Formula	Symmetry	Functional	ΔHf [eV/atom]	measured
Cu₂(PO₄)(OH)	P2₁/c, monoclinic	r²SCAN	-1.47	Cu2(PO4)(OH) (Pnnm): formation enthalpy -1384 kJ/mol (powder, 298.15 K, acid-solution calorimetry in 5 N HCl)
Zr₃Cu₂In₃	P6̄2m, hexagonal	r²SCAN	-0.33	-
YPdGa₃	Pnma, orthorhombic	r²SCAN	-0.69	-
Cs₅S₃	I4/m, tetragonal	r²SCAN+rVV10	-1.24	-
V₂ZnN	P6₃/mmc, hexagonal	r²SCAN	-0.76	-
Mg₃IrAl₃Si₂	P6̄2m, hexagonal	r²SCAN	-0.37	-
Ta₃Al	Cmcm, orthorhombic	r²SCAN	-0.19	Ta3Al (phase not stated): formation enthalpy -37.2 kJ/mol (298 K, Knudsen effusion mass spectrometry)
Pd₆GeSb	P4/mmm, tetragonal	r²SCAN	-0.35	-
Sb	I4₁/amd, tetragonal	r²SCAN+rVV10	0.16	Sb (amorphous, IV explosive): formation enthalpy 2.54 kcal/mol (298 K)
Rb₂NaCeF₈	I4̄m2, tetragonal	r²SCAN	-3.13	-
CaCo₄Sn₆	I4̄2m, tetragonal	r²SCAN	-0.11	-
LaAsSe	Pnma, orthorhombic	r²SCAN+rVV10	-1.80	-
MgFe₄(PO₄)₄	P1̄, triclinic	r²SCAN+U	-2.24	-
MgAl₂Te₂Se₂	P1, triclinic	r²SCAN+rVV10	-0.91	-
K₂GaAs₂	P2₁/c, monoclinic	r²SCAN+rVV10	-0.61	-
NbMoRu	P4/nmm, tetragonal	r²SCAN	-0.11	-